When a two-dimensional crystal of Al1 Ga1 In4 S6 is calculated with r2SCAN+D4 (remark: doubtful), the ionization potential (IP) is 6.45 eV.
When S1 Sn1 Te1 in P6̄m2, hexagonal (lattice fixed to that of ReSTe) is calculated with PBE+D3(BJ), the N(E) within ~0.2 eV of E_F is 0.428 states/eV per atom.
We ran PW91 on Pb1 Sn1 in R3̄m, rhombohedral (initial structure: CuPt type) and found that its N(E) within ~0.2 eV of E_F is 0.532 states/eV per atom.
When ordered Ga₀.₅Al₀.₅P in P3m1, trigonal (P3m1 configuration, 25% heteroatomic pairs) is calculated with RPBE, the E_f is -0.52 eV atom⁻¹.
When ordered Sn₀.₅Ge₀.₂₅Si₀.₂₅O₂ in Pm, monoclinic is calculated with rigid-ion Morse (force field), the ΔE relative to the P2/m configuration is 10.00 meV/atom.
We ran PBEsol on Hf1 Nb1 O8 Ti2 in Cmm2, orthorhombic (under 2.5 GPa) and found that its cell length a is 6.592 Å, its lattice constant b is 6.661 Å, its cell length c is 6.064 Å, its D_calc is 6.175 g/cm^3, its avg. NN distance r_NN is 1.973 Å and its shortest O–X distance (X in the first shell) is 1.932 Å.
When VNbO4 in I-4m2 (no spin) is calculated with PBE, the N(E) within ~0.4 eV of E_F is 0.467 states/eV per atom.
We ran PBEsol on Ge3 Hf1 Ni6 Si3 in P6̄m2, hexagonal (ε_biax = -1.5% in the (0001) plane) and found that its ε_⊥ (normal to the (0001) plane) is 0.866 %.
When Al2 In1 N3 in Cm, monoclinic (ε_biax = +0.8% in the (100) plane) is calculated with PET-OMat-S+D3(BJ) (machine-learned potential), the volume per atom is 12.1 A^3/atom.
We ran PET-OMat-S (machine-learned potential) on ordered Hg₀.₄Cd₀.₆S₀.₄Se₀.₆ in R3m, rhombohedral and found that its isotropic shear modulus μ (Hill approximation) is 15.35 GPa, its E_VRH is 41.41 GPa, its Poisson's ratio (Hill) is 0.349, its longitudinal sound velocity v_l (polycrystalline) is 3.316 km s⁻¹, its polycrystalline transverse sound velocity is 1.598 km s⁻¹ and its Θ_D (elastic) is 174.7 K.
We ran MACE-MPA-0 (machine-learned potential) on h-ScN in P63/mmc (started as wurtzite) and found that its volume per atom is 13.4 A^3/atom. In the lab, ScN (Fm-3m) shows a volume of 11.46 Å³/atom (diffraction).
We ran LDA on MgCd2Zn3Se6 in P31m (-1.2% uniaxial strain along [1-100]) and found that its volume per atom is 23.8 A^3/atom.
When ordered AlP₀.₅As₀.₅ in Cm, monoclinic is calculated with vdW-DF (remark: doubtful: it includes the strain energy of another functional's geometry), the E_f is -0.70 eV atom⁻¹.
When ordered RuGe₀.₅Si₀.₅ in P2₁, monoclinic is calculated with HSE06@PBE (remark: doubtful: the k-points may have missed a band edge, or a crossing of bands), the theoretical smallest direct gap is 0.430 eV. When RuGe0.5Si0.5 (alloy, P213) is measured, the band gap is 0.2 eV (electrical transport).
We ran PET-MAD-S 1.6+D3(BJ) (machine-learned potential) on ruthenium(VIII) oxide (RuO₄) in C2/c, monoclinic (ε_biax = -0.75% in the (100) plane) and found that its volume per atom is 15.1 A^3/atom.
We ran PET-OMAD-S (machine-learned potential) on HfZrCN in Cm (+1.6% uniaxial strain along [100]) and found that its strain energy E_s is 3.155 meV/atom and its uniaxial stress (tension positive) is 5.300 GPa.
We ran SevenNet-l3i5 (machine-learned potential) on In1 O3 Sc1 in Cm, monoclinic (remark: without LO-TO splitting) and found that its ω_max(Γ) is 629 cm-1.
We ran r2SCAN on CoRu in P21/m (on the lattice of CoFe) and found that its theoretical VBM–CBM gap is 0.00 eV.
When Nb1 Se5 Ta1 in I4mm, tetragonal (under 4 GPa) is calculated with PBEsol, the cell length a is 6.808 Å, the cell length c is 10.48 Å, the D_calc is 4.571 g/cm^3, the avg. NN distance r_NN is 2.375 Å, the shortest Nb–X distance (X in the first shell) is 2.312 Å and the distance from Nb to its farthest first-shell neighbor is 2.430 Å.
When InGa2NAs2 in P3m1 is calculated with PET-OMAD-S (machine-learned potential), the lowest zone-center optical phonon frequency (negative if imaginary) is 39.13 cm-1.
When a two-dimensional crystal of ordered ReSe₀.₅S₁.₅ is calculated with PBEsol (remark: doubtful), the vacuum work function is 4.20 eV.
We ran PBE+D3(BJ) on B3 Fe1 N4 in P6̄m2, hexagonal (under 0.5 GPa) and found that its cell length a is 2.689 Å, its cell length c is 12.77 Å, its D_calc is 2.997 g/cm^3, its avg. NN distance r_NN is 1.552 Å, its shortest Fe–X distance (X in the first shell) is 1.552 Å and its distance from Fe to its farthest first-shell neighbor is 1.552 Å.
When ScAlO3 in R32 (-1.2% uniaxial strain along [0001]) is calculated with PET-OMat-S (machine-learned potential), the volume per atom is 10.3 A^3/atom. Experiment gives unstrained ScAlO3 (Pnma) a volume of 9.30 Å³/atom (diffraction).
When delta2-molybdenum mononitride (+0.75% uniaxial deformation along [11̄00]) is calculated with PBE, the N(E) within ~0.2 eV of E_F is 0.484 states/eV per atom, the average electron speed at the Fermi level is 6.740 10⁵ m/s, the strain energy E_s is 0.822 meV/atom and the uniaxial stress (tension positive) is 3.404 GPa.
We ran PBEsol on O9 Pb3 Sn1 Ti2 in Cmmm, orthorhombic and found that its D_calc is 8.625 g/cm^3, its avg. NN distance r_NN is 2.091 Å, its cell length a is 5.620 Å, its lattice constant b is 16.85 Å, its cell length c is 3.985 Å and its average of the 6 shortest interatomic distances from the Sn site is 2.035 Å.
We ran r2SCAN+D3(BJ)-ATM on B6N5P in Cm (+1% biaxial strain in the (010) plane) and found that its volume per atom is 6.9 A^3/atom.
When ε-indium monoselenide is calculated with revPBE+D3, the theoretical smallest direct gap is 0.383 eV. Experimentally, it has a band gap of 1.31 eV (4 K, near-band-edge photoluminescence peak).
We ran RPBE on O6 Ru1 Sn1 Sr2 in Fm3̄m, cubic (remark: doubtful: it includes the strain energy of another functional's geometry) and found that its E_f is -1.75 eV atom⁻¹.
When K2 Nb1 O6 Sb1 in Pmm2, orthorhombic is calculated with PBEsol (remark: doubtful), the harmonic average of the effective mass of holes over crystal directions is 1.177 m_0.
We ran RPBE+D3 on HgIn in R-3m (-2.25% biaxial strain in the (0001) plane) and found that its N(E) within ~0.2 eV of E_F is 0.446 states/eV per atom and its average electron speed at the Fermi level is 12.20 10⁵ m/s.
We ran mBJ on chalcopyrite CdSnSb₂ (ε_biax = +1.5% in the (001) plane) and found that its theoretical VBM–CBM gap is 0.00 eV.
We ran PBE on a two-dimensional crystal of aluminium chloride (AlCl₃) (ε_biax = -1% in plane) and found that its EA is 2.38 eV.